compound; symmetry; case; experimental value; method; remark; result
hexagonal Mn3Sn; -; -; ordered moment 3 μB (hexagonal, AB-stacked breathing kagome, for Mn, neutron diffraction); LDA; -; "DOS within ~0.2 eV of E_F 0.977 states/eV per atom; spin polarization near the Fermi level -36.51 %; maximum local spin moment 3.040 Bohr magnetons"
TiGa7; Fm-3m, cubic; -; -; optB88-vdW; -; mean atomic volume 17.4 Å^3/atom
ZnO; P3m1; +1.2% uniaxial strain along [11-20]; unstrained ZnO (P63mc): volume 11.80 Å³/atom (diffraction); r²SCAN; -; mean atomic volume 11.9 Å^3/atom
Ba2CrNbO6; Fm-3m; +0.8% uniaxial strain along [111]; -; PBEsol+DMFT; not the ground state; "long-time d-shell moment in the paramagnet (maximum over sites) 2.885 Bohr magnetons; maximum short-time (τ = 0) d-shell moment 3.045 Bohr magnetons"
BiVCl6; R-3, rhombohedral; -; -; HSEsol; -; theoretical electronic band gap 2.41 eV
Al2CoCu2; I4/mmm, tetragonal; -; -; GGA-PBEsol; -; magnetic moment per atom 0.07 μ_B/atom
B2 RuAl; Pm-3m, cubic; -1.6% equibiaxial strain in (110); -; HSE; -; "DOS within ~0.2 eV of E_F 0.602 states/eV per atom; average Fermi velocity 6.911 10⁵ m/s; E_strain 9.748 meV atom⁻¹; avg. in-plane stress (+ = tension) -7.585 GPa"
ZrRuSi; Pnma, orthorhombic; -; ZrRuSi (P-62m): volume 15.78 Å³/atom (diffraction); SevenNet-0 (machine-learned potential); -; mean atomic volume 16.4 Å^3/atom